spinel MnFe2O4 by r2SCAN+D4 → formation energy per atom -1.85 eV/atom [measured: formation enthalpy = -1230 kJ/mol (298 K, thermochemical tables)]